{"formula": "Cd2ZnTe3", "sg": "P63mc", "xc": "bond-order (force field)", "average volume per atom [Å3/atom]": 31.8}
{"formula": "Cu2InAlO4", "sg": "P-3m1", "case": "at p = 3 GPa", "xc": "vdW-DF-C09", "theoretical minimum direct energy gap [eV]": 1.219}
{"formula": "CsCl-type MgLi", "xc": "PBEsol", "electronic DOS in a window of about ±0.2 eV centered on the Fermi energy [states/eV per atom]": 0.415, "mean Fermi speed [10⁵ m/s]": 9.180}
{"formula": "NaBiTi2O6", "sg": "P4mm", "xc": "HSE06", "theoretical band gap [eV]": 3.75, "expt.": "Na0.5Bi0.5TiO3 (alloy, R3c): optical gap = 3.03 eV (ceramic, UV-visible)"}
{"formula": "Li2VNbO6", "sg": "P4/m", "xc": "PBEsol", "C13 [GPa]": 66.72, "C33 [GPa]": 455.4, "C44 [GPa]": 77.78, "Poisson's ratio (Voigt–Reuss–Hill average)": 0.226, "longitudinal sound velocity v_l (polycrystalline) [km/s]": 8.601, "isotropic aggregate V_S [km/s]": 5.118}
{"formula": "Mo3Ru6Co", "sg": "P3m1", "case": "(0001) biaxial strain, ε = -1.5%", "xc": "PBEsol", "electronic DOS in a window of about ±0.2 eV centered on the Fermi energy [states/eV per atom]": 0.985, "electron spin polarization in an energy window around E_F [%]": 1.29, "maximum local spin moment [μB]": 1.277, "strain energy per atom [meV atom⁻¹]": 12.00, "avg. in-plane stress (+ = tension) [GPa]": -9.591}
{"formula": "Cd3PbO4", "sg": "I4mm", "xc": "r²SCAN+rVV10", "theoretical minimum direct energy gap [eV]": 0.571}
{"formula": "Ta3Nb3Si4", "sg": "Amm2", "xc": "r2SCAN", "theoretical band gap [eV]": 0.00}
{"formula": "NiClI", "case": "two-dimensional structure, strained -0.5% along both in-plane axes", "xc": "vdW-DF2", "theoretical band gap [eV]": 0.40}
{"formula": "ZnS", "sg": "P3m1", "xc": "Stillinger-Weber (force field)", "average volume per atom [Å3/atom]": 19.7, "expt.": "ZnS (P63mc): volume = 19.81 Å³/atom (diffraction)"}
{"formula": "InAl3AsBi3", "sg": "Cm", "case": "(001) biaxial strain, ε = -1.2%", "xc": "r2SCAN", "cell parameter a [Å]": 14.52, "b-axis length [Å]": 4.386, "length of lattice vector c [Å]": 7.772, "calculated density [g/cc]": 6.106, "average nearest-neighbor distance ⟨d_NN⟩ [Å]": 2.630, "smallest first-neighbour distance of aluminum [Å]": 2.466}
{"formula": "Hf3MoNb2N6", "sg": "P-3m1", "xc": "r2SCAN", "calculated density [g/cc]": 11.29, "average nearest-neighbor distance ⟨d_NN⟩ [Å]": 2.211, "cell parameter a [Å]": 3.159, "length of lattice vector c [Å]": 15.34, "mean distance d_avg of the 6 nearest atoms from the Mo site [Å]": 2.238}
{"formula": "Ca2Ag3Ga3", "sg": "Pm", "xc": "PBE", "enthalpy of formation [eV per atom]": -0.31}
{"formula": "Hf2TiVO8", "sg": "C2/m", "case": "(001) biaxial strain, ε = -0.8%", "xc": "PBEsol", "maximum local spin moment [μB]": 0.957, "strain energy per atom [meV atom⁻¹]": 1.506, "avg. in-plane stress (+ = tension) [GPa]": -2.313}
{"formula": "AgLiO", "sg": "Cmme", "xc": "SevenNet-0 (machine-learned potential)", "max. Γ phonon freq. (computed cell) [cm^-1]": 673.2}
{"formula": "TiS2", "sg": "P-3m1", "case": "(0001) biaxial strain, ε = -1.5%", "xc": "PBE+D3(BJ)", "electronic DOS in a window of about ±0.2 eV centered on the Fermi energy [states/eV per atom]": 0.205, "mean Fermi speed [10⁵ m/s]": 3.735, "strain energy per atom [meV atom⁻¹]": 4.951, "avg. in-plane stress (+ = tension) [GPa]": -2.704}
{"formula": "CaPbNb2O6", "sg": "Amm2", "case": "-4.5% uniaxial strain along [100]", "xc": "PBEsol", "electronic DOS in a window of about ±0.2 eV centered on the Fermi energy [states/eV per atom]": 0.320, "strain energy per atom [meV atom⁻¹]": 29.91, "uniaxial tensile stress (negative in compression) [GPa]": -17.86}
{"formula": "Cs2AgCrCl6", "sg": "P-3m1", "case": "-2% uniaxial strain along [11-20]", "xc": "PBE", "average volume per atom [Å3/atom]": 30.9}
{"formula": "chalcopyrite InGaP2", "case": "(001) biaxial strain, ε = -3%", "xc": "PBEsol", "strain energy per atom [meV atom⁻¹]": 15.26, "avg. in-plane stress (+ = tension) [GPa]": -3.684}
{"formula": "In5Sb3As2", "sg": "I-4m2", "xc": "PBE", "cell parameter a [Å]": 4.584, "length of lattice vector c [Å]": 32.08, "calculated density [g/cc]": 5.366, "average nearest-neighbor distance ⟨d_NN⟩ [Å]": 2.775, "smallest first-neighbour distance of antimony [Å]": 2.845, "distance from antimony to the furthest atom in its first coordination sphere [Å]": 2.848}
{"formula": "Ba3ZrTi2O9", "sg": "Cmmm", "xc": "PBE", "distance from oxygen to the furthest atom in its first coordination sphere [Å]": 2.126}
{"formula": "SrMg2Al", "sg": "P4/mmm", "case": "on the lattice of SrMg2Tl", "xc": "PBEsol+D3", "electronic DOS in a window of about ±0.2 eV centered on the Fermi energy [states/eV per atom]": 0.561, "mean Fermi speed [10⁵ m/s]": 6.432}
{"formula": "BaFe2TiO6", "sg": "R3", "case": "+2% strain along [0001], no Poisson relaxation", "xc": "PBEsol", "hole effective mass (harmonic mean over directions) [m_0]": 1.619, "maximum local spin moment [μB]": 3.639, "strain energy per atom [meV atom⁻¹]": 2.770, "uniaxial tensile stress (negative in compression) [GPa]": 4.195}
{"formula": "SrCd2CO", "sg": "P3m1", "xc": "SevenNet-l3i5 (machine-learned potential)", "remark": "without LO-TO splitting", "highest-frequency Γ mode without LO–TO splitting [cm^-1]": 410}
{"formula": "SiSe2", "sg": "Pa-3", "xc": "PBE+D3(BJ)", "calculated density [g/cc]": 5.393, "average nearest-neighbor distance ⟨d_NN⟩ [Å]": 2.505, "cell parameter a [Å]": 6.119, "shortest Si–X distance (X any atom) [Å]": 2.505, "expt.": "SiSe2 (phase not stated): density = 3.665 g/cm³"}
{"formula": "La3Ti2N3O4", "sg": "I-4m2", "case": "(001) biaxial strain, ε = -4.5%", "xc": "CHGNet 0.3.0 (machine-learned potential)", "strain energy per atom [meV atom⁻¹]": 39.55, "avg. in-plane stress (+ = tension) [GPa]": -10.11}
{"formula": "gamma'-MoC", "sg": "P63/mmc", "xc": "r2SCAN", "enthalpy of formation [eV per atom]": -0.10, "expt.": "MoC (simple hexagonal, P-6m2): formation enthalpy = -0.0435 eV/atom (298 K)"}
{"formula": "PtNi3AuZn3", "sg": "P-4m2", "case": "(100) biaxial strain, ε = -0.8%", "xc": "PET-OMat-S (machine-learned potential)", "strain energy per atom [meV atom⁻¹]": 0.882, "avg. in-plane stress (+ = tension) [GPa]": -1.307}
{"formula": "MoIn2B2", "sg": "Imm2", "xc": "LDA", "remark": "doubtful: it includes the strain energy of another functional's geometry", "enthalpy of formation [eV per atom]": 0.40}
{"formula": "rock-salt ScSb", "sg": "Fm-3m", "case": "+1% uniaxial strain along [001]", "xc": "LDA", "softest optical mode frequency at q = 0 (negative if unstable) [cm^-1]": 215.2}
{"formula": "SnSi2", "sg": "Imm2", "case": "+1.12% shear strain between [010] and [001]", "xc": "r2SCAN", "theoretical band gap [eV]": 0.45}
{"formula": "ZrTaNbN3", "sg": "C2/c", "case": "+1% strain along [001], no Poisson relaxation", "xc": "LDA", "theoretical band gap [eV]": 0.00}